When MnAlB [C2/m] is calculated with r²SCAN, the lattice parameter a is 7.531 Å, the b-axis length is 2.928 Å, the c-axis lattice parameter is 5.599 Å, the theoretical density is 4.990 g/cm^3, the mean nearest-neighbour distance is 1.981 Å and the cell angle beta (conventional cell) is 91.42 °. When C$_{4}$H$_{6}$N$_{2}$Te$_{2}$Ge [Pmmn] (at 1 GPa) is calculated with r2SCAN+D3(BJ), the lattice parameter a is 7.629 Å, the b-axis length is 10.46 Å, the c-axis lattice parameter is 5.552 Å, the theoretical density is 3.074 g/cm^3, the mean nearest-neighbour distance is 1.279 Å and the minimum distance from Ge to its nearest neighbors is 1.870 Å. When orthorhombic iron disilicide (at 6 GPa) is calculated with HSE06, the lattice parameter a is 9.673 Å, the b-axis length is 7.592 Å, the c-axis lattice parameter is 7.657 Å, the theoretical density is 5.292 g/cm^3, the mean nearest-neighbour distance is 2.277 Å and the minimum distance from Fe to its nearest neighbors is 2.274 Å. When FeSi2 (Cmce) at ambient pressure is measured, the density is 4.74 g/cm³. When FeSi2 (beta, orthorhombic, Cmce) is measured, a = 9.877, b = 7.814, c = 7.83 Å (Cmce setting, powder XRD, on the paper's own axes). When In5GaTe8 [I-4] is calculated with r²SCAN, the lattice parameter a is 10.17 Å, the c-axis lattice parameter is 9.010 Å, the theoretical density is 5.936 g/cm^3, the mean nearest-neighbour distance is 2.818 Å, the minimum distance from Te to its nearest neighbors is 2.676 Å and the distance from tellurium to the furthest atom in its first coordination sphere is 3.246 Å. When MoWPt$_{4}$ [C2/m] (-1.6% biaxial strain in the (100) plane) is calculated with r²SCAN, the lattice parameter a is 4.870 Å, the b-axis length is 8.180 Å, the c-axis lattice parameter is 4.753 Å, the theoretical density is 19.74 g/cm^3, the mean nearest-neighbour distance is 2.697 Å and the minimum distance from Pt to its nearest neighbors is 2.678 Å. We ran PBEsol on Ba$_{2}$AuZn$_{2}$Sb$_{3}$ [P6$_{3}$/mmc] (at 0.5 GPa) and found that its lattice parameter a is 4.632 Å, its c-axis lattice parameter is 24.73 Å, its theoretical density is 6.993 g/cm^3, its mean nearest-neighbour distance is 2.898 Å and its ⟨d$_{NN}$⟩ (Ba site, 12-fold coordination) is 3.598 Å. We ran HSE06 on Rb$_{2}$KAs [P6$_{3}$/mmc] (-0.5% biaxial strain in the (0001) plane) and found that its lattice parameter a is 5.877 Å, its c-axis lattice parameter is 10.92 Å, its theoretical density is 2.897 g/cm^3, its mean nearest-neighbour distance is 3.512 Å, its minimum distance from Rb to its nearest neighbors is 3.632 Å and its distance from rubidium to the furthest atom in its first coordination sphere is 3.854 Å. We ran r2SCAN+D3(BJ) on Sb$_{2}$PTe$_{3}$ [Cm] and found that its lattice parameter a is 49.08 Å, its b-axis length is 4.138 Å, its c-axis lattice parameter is 7.201 Å, its theoretical density is 6.027 g/cm^3, its mean nearest-neighbour distance is 2.776 Å and its cell angle beta (conventional cell) is 97.88 °. When Cd$_{4}$MnPd$_{5}$ [P4/mmm] (no spin) is calculated with PBEsol, the lattice parameter a is 2.894 Å, the c-axis lattice parameter is 18.68 Å, the theoretical density is 11.00 g/cm^3 and the mean nearest-neighbour distance is 2.743 Å. We ran PBEsol on PtCo4Ni3 [Pmm2] (+1% biaxial strain in the (010) plane) and found that its lattice parameter a is 2.550 Å, its b-axis length is 3.463 Å, its c-axis lattice parameter is 10.13 Å, its theoretical density is 11.27 g/cm^3, its mean nearest-neighbour distance is 2.436 Å and its minimum distance from Pt to its nearest neighbors is 2.550 Å. When Ti$_{12}$FeCo$_{3}$ [C2/m] is calculated with r²SCAN, the lattice parameter a is 10.17 Å, the b-axis length is 8.833 Å, the c-axis lattice parameter is 5.348 Å, the theoretical density is 5.653 g/cm^3, the mean nearest-neighbour distance is 2.535 Å and the cell angle beta (conventional cell) is 99.40 °. When Ag$_{2}$Sn$_{3}$SiAs$_{6}$ [P1] is calculated with r²SCAN, the lattice parameter a is 7.266 Å, the b-axis length is 7.288 Å, the c-axis lattice parameter is 7.288 Å, the theoretical density is 5.524 g/cm^3 and the mean nearest-neighbour distance is 2.492 Å. We ran HSE06 on CaIn$_{2}$Te$_{4}$ [I422] (-4.5% biaxial strain in the (001) plane) and found that its lattice parameter a is 7.863 Å, its c-axis lattice parameter is 7.203 Å, its theoretical density is 5.818 g/cm^3, its mean nearest-neighbour distance is 2.881 Å, its minimum distance from In to its nearest neighbors is 2.800 Å and its distance from indium to the furthest atom in its first coordination sphere is 2.800 Å. When Ge$_{7}$Se$_{6}$Te [C2/m] (at 6 GPa) is calculated with r²SCAN, the lattice parameter a is 16.99 Å, the b-axis length is 3.906 Å, the c-axis lattice parameter is 9.540 Å, the theoretical density is 6.279 g/cm^3, the mean nearest-neighbour distance is 2.729 Å and the minimum distance from Se to its nearest neighbors is 2.711 Å. We ran r²SCAN on Sc$_{3}$S$_{4}$ [C2/m] (-0.75% biaxial strain in the (010) plane) and found that its lattice parameter a is 12.13 Å, its b-axis length is 3.698 Å, its c-axis lattice parameter is 6.360 Å, its theoretical density is 3.123 g/cm^3, its mean nearest-neighbour distance is 2.552 Å and its minimum distance from Sc to its nearest neighbors is 2.530 Å. When PbAs [C2/m] is calculated with r2SCAN+rVV10, the lattice parameter a is 16.55 Å, the b-axis length is 4.304 Å, the c-axis lattice parameter is 10.23 Å, the theoretical density is 7.811 g/cm^3, the mean nearest-neighbour distance is 2.623 Å and the cell angle beta (conventional cell) is 98.95 °. We ran PBEsol on PtNi [Pmmn] (-1% uniaxial strain along [001]) and found that its lattice parameter a is 2.673 Å, its b-axis length is 3.713 Å, its c-axis lattice parameter is 5.198 Å, its theoretical density is 16.34 g/cm^3, its mean nearest-neighbour distance is 2.496 Å and its minimum distance from Pt to its nearest neighbors is 2.496 Å. We ran r²SCAN on Ca$_{6}$W$_{2}$N$_{6}$O [R$\bar{3}$] (at 6 GPa) and found that its lattice parameter a is 7.255 Å, its c-axis lattice parameter is 15.13 Å, its theoretical density is 5.115 g/cm^3, its mean nearest-neighbour distance is 2.088 Å, its minimum distance from W to its nearest neighbors is 1.843 Å and its distance from tungsten to the furthest atom in its first coordination sphere is 1.843 Å. When TaW$_{6}$Al [R$\bar{3}$m] is calculated with r²SCAN, the lattice parameter a is 4.487 Å, the c-axis lattice parameter is 22.00 Å, the theoretical density is 17.03 g/cm^3 and the mean nearest-neighbour distance is 2.725 Å. When Cd4HgTe2Se3 [Cm] (+1.5% biaxial strain in the (100) plane) is calculated with r²SCAN, the lattice parameter a is 7.630 Å, the b-axis length is 4.536 Å, the c-axis lattice parameter is 18.68 Å, the theoretical density is 5.921 g/cm^3, the mean nearest-neighbour distance is 2.710 Å and the minimum distance from Hg to its nearest neighbors is 2.707 Å. We ran r²SCAN on MgSc$_{3}$O [Pm$\bar{3}$m] and found that its lattice parameter a is 4.487 Å, its theoretical density is 3.220 g/cm^3, its mean nearest-neighbour distance is 2.429 Å and its min. NN distance for Sc is 2.244 Å. We ran r2SCAN+D3(BJ) on Sn$_{2}$S$_{3}$Se [P3m1] and found that its lattice parameter a is 3.701 Å, its c-axis lattice parameter is 24.08 Å, its theoretical density is 4.798 g/cm^3, its mean nearest-neighbour distance is 2.597 Å, its minimum distance from S to its nearest neighbors is 2.580 Å and its distance from sulfur to the furthest atom in its first coordination sphere is 2.585 Å. When V8Ga4BC3 [R3m] (-1.6% biaxial strain in the (0001) plane) is calculated with r²SCAN, the lattice parameter a is 5.729 Å, the c-axis lattice parameter is 19.67 Å, the theoretical density is 6.535 g/cm^3, the mean nearest-neighbour distance is 2.177 Å, the minimum distance from Ga to its nearest neighbors is 2.682 Å and the distance from gallium to the furthest atom in its first coordination sphere is 3.267 Å. We ran HSE06 on CsKI$_{2}$O$_{6}$ [Pm] (+0.75% biaxial strain in the (001) plane) and found that its lattice parameter a is 4.614 Å, its b-axis length is 6.537 Å, its c-axis lattice parameter is 6.555 Å, its theoretical density is 4.385 g/cm^3, its mean nearest-neighbour distance is 2.051 Å and its minimum distance from K to its nearest neighbors is 2.920 Å.